Computed values

## orthorhombic Hf3Co2Ru2Si5 (Pmm2, No. 25), at the lattice parameters of Hf3Co2Ni2Si5
BEEF-vdW results
computed band gap: 0.00 eV

## tetragonal NbF4 (I4/mmm, No. 139)
r²SCAN+D3(BJ) results
computed band gap: 0.00 eV

## tetragonal Sr4Li3AgTe4F4 (I-42m, No. 121), uniaxial strain ε = -3% along [110]
CAM-B3LYP results
computed band gap: 6.01 eV

## tetragonal Zn3P2
r²SCAN results
computed band gap: 0.70 eV
lab value: band gap = 1.5 eV (tetragonal, direct)

## AgPbTeF (P4/nmm)
HSE results
computed band gap: 1.44 eV

## cubic TaRu3 (Pm-3m, No. 221), at the lattice parameters of VRu3
HISS results
computed band gap: 0.00 eV

## tetragonal Hf4MoGa (P4/mcc, No. 124), at the lattice parameters of Hf4FeGa
HISS+SOC results
computed band gap: 0.00 eV

## ZnCN2 (R-3m), +1% uniaxial strain along [1-100]
HSE results
computed band gap: 3.35 eV
lab value: unstrained ZnCN2 (I-42d): band gap = 4.32 eV (indirect gap)